Simulation summary

According to LDA, trigonal ruthenium cobalt nickel silicide RuCo₂NiSi₂ [P3m1, trigonal] has a cell volume per atom of 10.8 Å³/atom.

As measured, unstrained CuAs2O4 (P42/mbc) has a volume of 14.65 Å³/atom (diffraction). According to rev-vdW-DF2, tetragonal CuAs₂O₄ [P4₂/mbc, tetragonal] (biaxially strained by +0.75% in the (110) plane) has a cell volume per atom of 15.1 Å³/atom.

Measurements on unstrained CuZn (Pm-3m) find a volume of 12.77 Å³/atom (diffraction). At the PET-OMAD-S (machine-learned potential) level, beta′-CuZn (biaxially strained by -1.5% in the (111) plane) shows a cell volume per atom of 12.0 Å³/atom.

According to PET-MAD-S 1.6+D3(BJ) (machine-learned potential), rhombohedral Lu₈O₈H₇F [R3m, rhombohedral] has a cell volume per atom of 11.7 Å³/atom.